Computed values

C54 titanium digermanide by GGA-PBEsol => cell volume per atom 15.5 Å^3/atom [observed: volume = 15.97 Å³/atom (diffraction)]
CaCo2BP (space group I4mm), (100) surface, 7.2 Å film by DFT-LDA (remark: doubtful: it includes the strain energy of another functional's geometry) => specific surface energy 2.13 J m⁻²
tetragonal trinickel tetrasulfide (space group I4_1/amd, No. 141), Cr on the Ni site (CrNi) (4-fold site), 1 in every 12 substituted by LAK (remark: doubtful: it includes the strain energy of another functional's geometry) => substitution energy E_sub 0.54 eV
Fe6Co5Ni, (10-10) slab, parent-cubic {211} orientation, thickness of about 10 Å, with replacement of the outermost iron by platinum by r2SCAN meta-GGA => magnetization M 2.05 μB per atom
monoclinic Ti2Ru4PtAl3 (space group Cm, No. 8), Zn on the Al site (ZnAl) (next to 3 Al, 8 Ru and 3 Ti), 1 in every 9 substituted by HSE06 hybrid DFT => DOS near E_F (about ±0.4 eV) 0.301 states/eV per atom
orthorhombic Hf2Zr3Rh3 (100) (space group Immm, No. 71), slab thickness = 8.5 Å by MS-PBEl => WF 3.75 eV
tetragonal Mg2Ir2Ga (space group P4/mbm, No. 127) by mBEEF => DOS near E_F (about ±0.4 eV) 0.227 states/eV per atom
Sc3VO6 (space group R-3) by OFR2 (remark: doubtful: it includes the strain energy of another functional's geometry) => formation enthalpy -3.36 eV/atom
orthorhombic CaV2O5 (space group Pmmn, No. 59), Sc on the vanadium site (Sc_V), 1 in every 8 substituted by DSH (remark: doubtful: the result may owe much to the strain of another method's geometry) => calculated largest gap near E_F 2.703 eV, calculated occupied-unoccupied gap 2.703 eV
YNi2SiP (space group I4mm), (100) surface, 5.8 Å film by MACE-MPA-0 (machine-learned potential) => specific surface energy 1.61 J m⁻²
monoclinic Sc3Ta2NbC6 (010) (space group C2/m, No. 12), slab thickness = 14.3 Å by HSEsol+SOC => calculated band gap 0.00 eV
orthorhombic La2Cu2O5 (010) (space group Pbam, No. 55), slab thickness = 20.8 Å by GGA-PBEsol => calculated band gap 0.00 eV
In2Ga2SeTe3 (space group P3m1), Pb substituting for In (site 1 of 2), 1 in 8 by MACE-MPA-0+D3(BJ) (machine-learned potential) => substitution energy E_sub 0.56 eV
monoclinic TiV3O8 (space group Pm, No. 6), neutral vanadium vacancy (Vac_V) (site 1 of 3), 24-atom supercell, elemental reference states by r2SCAN+rVV10 (remark: doubtful: it includes the strain energy of another functional's geometry) => defect formation enthalpy ΔH_f 5.62 eV
orthorhombic ordered PbSe0.5Te0.5 (space group Pmmn, No. 59) by r2SCAN meta-GGA => lattice constant a 4.416 angstrom, lattice constant b 7.722 angstrom, c 7.646 angstrom
andalusite (Al2SiO5), Hg on the Al site (HgAl) (5-fold site), 1 in every 8 substituted by HSE06 hybrid DFT => substitution energy E_sub 10.06 eV
orthorhombic Sc2ZrCoCu2Al3 (space group Amm2, No. 38), neutral Zr vacancy (VZr), 36-atom supercell, elemental reference states by N12 (remark: doubtful: it includes the strain energy of another functional's geometry) => defect formation enthalpy ΔH_f 3.77 eV
monoclinic Sr2ZrSnO6 (space group C2/m, No. 12), neutral Zr on the Sr site (ZrSr), supercell size: 30 atoms by HSE12s => calculated largest gap near E_F 2.879 eV, calculated occupied-unoccupied gap 2.552 eV
Ca2Ni2Zn (space group Immm), neutral Ni vacancy, 40-atom cell by r2SCAN+rVV10 => DOS near E_F (about ±0.4 eV) 0.526 states/eV per atom
Sn4TeS7, sheet by r2SCAN+D3(BJ) (remark: doubtful) => valence band maximum below the vacuum level 6.57 eV
trigonal V2W (10-10) (space group P-3m1, No. 164), slab thickness = 14.7 Å by DFT-LDA (remark: doubtful: it includes the strain energy of another functional's geometry) => specific surface energy 3.26 J m⁻²
tetragonal ordered Mg0.5Zn0.5Te (110) (space group I-42d, No. 122), slab thickness = 6.7 Å by PBEsol+D3(BJ) => conduction band minimum below the vacuum level 3.50 eV
NbSiSb (space group P4/nmm), (100) surface, 7.3 Å film by TASK => WF 3.93 eV
orthorhombic MgYRh (010) (space group Pnma, No. 62), slab thickness = 8.1 Å by DFT-LDA => calculated band gap 0.00 eV
SnGeSb4Te8 (space group Pm) by HSE06+D3(BJ) => calculated largest gap near E_F 0.228 eV, calculated occupied-unoccupied gap 0.228 eV
tetragonal Ca4Cd3CuO8 (space group I4/mmm, No. 139) by r2SCAN meta-GGA (remark: doubtful: the cell and its end members may not have kept one structure) => ΔE_mix vs. P4/mmm CaCuO2 and P4/mmm CaCdO2 15.23 meV per atom
trigonal BaGeOsO6 (space group P312, No. 149) by vdW-DF3-opt1 (remark: doubtful: the gap is so narrow that the bands may be crossed or inverted) => calculated band gap 0.08 eV
trigonal SrCuTeO6 (space group P312, No. 149), neutral Sr self-interstitial (Sr_i), supercell size: 27 atoms by HSE06 hybrid DFT (remark: doubtful) => total spin magnetic moment of the cell 3 μ_B, largest on-site spin moment 0.986 μ_B
monoclinic ordered Hf0.5Zr0.5Se0.5Te1.5 (space group Cm, No. 8), 2D form, 1L by HSE06+D3(BJ) (remark: doubtful: it includes the strain energy of another functional's geometry) => formation enthalpy -0.94 eV/atom
tetragonal TiWPt2Si4 (space group P4/mmm, No. 123), neutral W vacancy (VW), supercell size: 32 atoms by r2SCAN-L => DOS near E_F (about ±0.4 eV) 0.487 states/eV per atom
w-BN (space group P63mc), Pt substituting for B, 1 in 24 by DFT-LDA => total spin magnetic moment of the cell 1 μ_B, largest on-site spin moment 0.337 μ_B
rhombohedral ordered Mg0.2Cd0.8S0.6Se0.4 (11-20) (space group R3m, No. 160), slab thickness = 6.3 Å by r2SCAN+D3(BJ) => specific surface energy 0.59 J m⁻²